Task: estimate the HSE06 hybrid DFT result for the Sb(Ge) defect in alpha-cristobalite germanium dioxide in P4_12_12, No. 92 (1 out of 8).
Answer: calculated maximum bandgap in the neighbourhood of the Fermi energy 2.104 eV, calculated energy gap between occupied and unoccupied states 1.721 eV, total magnetization of the cell 1 μ_B and max. atomic spin moment m_s 0.325 μ_B
Experiment gives undoped GeO2 (rutile, P42/mnm) a band gap of 4.68 eV (10 K, optical absorption).

Q: What does HISS give for the neutral V(O) defect (site 2 of 2) in As2OS2 in P1, No. 1 (30-atom simulation cell)?
A: The calculated maximum bandgap in the neighbourhood of the Fermi energy is 2.152 eV and the calculated energy gap between occupied and unoccupied states is 2.152 eV.

Q: What does HSE06 hybrid DFT give for the Si(O) defect (site 1 of 3) in tantalum pentoxide in Cmmm, No. 65 (1 out of 20)?
A: The calculated maximum bandgap in the neighbourhood of the Fermi energy is 2.213 eV and the calculated energy gap between occupied and unoccupied states is 0.000 eV.
Measurements on undoped Ta2O5 (phase not stated) find a band gap of 4.0 eV (approximate).

Q: What does r2SCAN+rVV10 give for the Mn(Ti) defect in beta-aluminum titanate in Cmcm, No. 63 (1 out of 6)?
A: The calculated maximum bandgap in the neighbourhood of the Fermi energy is 2.168 eV and the calculated energy gap between occupied and unoccupied states is 2.168 eV.